Nb$_{2}$TaRu$_{3}$ in P4/mmm, tetragonal
functional: DFT-r2SCAN
product of resistivity and electron mean free path in the ab plane: 7.644 10⁻¹⁶ Ω m²
c-axis resistivity–mean free path product: 8.366 10⁻¹⁶ Ω m²
Poisson's ratio (Hill): 0.382
longitudinal sound velocity v$_{l}$ (polycrystalline): 5.327 km/s
transverse sound velocity v$_{t}$ of the polycrystalline aggregate: 2.325 km/s
Debye temperature from elastic constants: 311.4 K

diamond cubic tin, at 6 GPa
functional: DFT-PBEsol
density of states N(E) averaged over approximately E$_{F}$ ± 0.2 eV: 0.029 states/eV per atom
shear modulus (VRH average): 22.39 GPa
polycrystalline Young's modulus (Hill): 60.65 GPa
single-crystal elastic constant C11: 89.56 GPa
single-crystal elastic constant C12: 59.31 GPa
single-crystal elastic constant C44: 29.12 GPa
expt.: Sn (Fd-3m) at ambient pressure: C12 = 29.3 GPa (inelastic neutron scattering), C44 = 36.2 GPa (semiconducting form); Sn (I41/amd) at ambient pressure: shear modulus = 20.8 GPa; Sn (cubic, Fd-3m) at ambient pressure: C11 = 69 GPa (single crystal); Sn (tetragonal (white tin), I41/amd) at ambient pressure: Young's modulus = 53 GPa